HSE06 predicts that ordered W0.5Mo0.5SeS (Pmc2_1, no. 26) has a calculated least direct gap of 1.87 eV. Experiment gives W0.5Mo0.5SeS (alloy, P63/mmc) an optical gap of 1.74 eV (nanostructure, UV-Vis absorbance).
r2SCAN+rVV10 gives ZnBeS2 (P-4m2, no. 115) a net magnetic moment of 0.00 μB/atom.
r2SCAN+rVV10 gives the (0001) surface of BaSr2As (R-3m) a surface energy of 0.32 J/m2.
r²SCAN predicts that ZnAlAsS (R3m, no. 160) has a volume of 21.3 Å³/atom.
r2SCAN+U gives RbNi2CoO6 (C2/m, no. 12) (temperature: 300) a lattice thermal conductivity along c at 300 K by the Boltzmann equation in r2SCAN+U of 5.76 W/(m K).
HSE06 gives PtS (P4_2/m, no. 84) a net magnetic moment of 0.00 μB/atom.
r²SCAN gives C40 NbSi2 (P6_222, no. 180) a share of the positive part of the expansion at 300 K that modes with a negative Grüneisen parameter cancel, by r2SCAN of 0.00 % and a mean linear thermal expansion at 300 K in the full quasi-harmonic approximation by r2SCAN of 7.4 10⁻⁶/K. In the lab, it shows a linear thermal expansion coefficient of 8.4 10⁻⁶/K (298 K).
the bands' velocities (r2SCAN, with PBEsol's spin-orbit correction) predicts that Ta3Mo4Re (P4/mmm, no. 123) (spin-orbit: if heavy) has a plasma energy in r2SCAN, with any correction for spin-orbit coupling of 5.73 eV.
r²SCAN predicts that the (320) surface of SnGeSi2 (Pna21) has a surface energy of 1.11 J/m2.
r2SCAN+U gives Ac2Cu2O5 (Ima2, no. 46) (remark: without scattering by spins) a lattice thermal conductivity along a at 300 K by the Boltzmann equation in r2SCAN+U of 2.11 W/(m K), a lattice thermal conductivity along b at 300 K by the Boltzmann equation in r2SCAN+U of 2.42 W/(m K), a lattice thermal conductivity along c at 300 K by the Boltzmann equation in r2SCAN+U of 2.57 W/(m K), a lattice thermal conductivity in its best direction at 300 K by the Boltzmann equation in r2SCAN+U of 2.57 W/(m K) and a mean lattice thermal conductivity with one isotope of each element at 300 K by the Boltzmann equation in r2SCAN+U of 2.37 W/(m K).
r²SCAN gives RhZnIn2 (P4_2/mnm, no. 136) a net magnetic moment of 0.00 μB/atom.
Boltzmann equation in r2SCAN+rVV10 gives Rb2ZnGeTe4 (C2/c, no. 15) (temperature: 300) a mean width of the phonons, as a share of their frequency, at 300 K by the Boltzmann equation in r2SCAN of 10.41 %.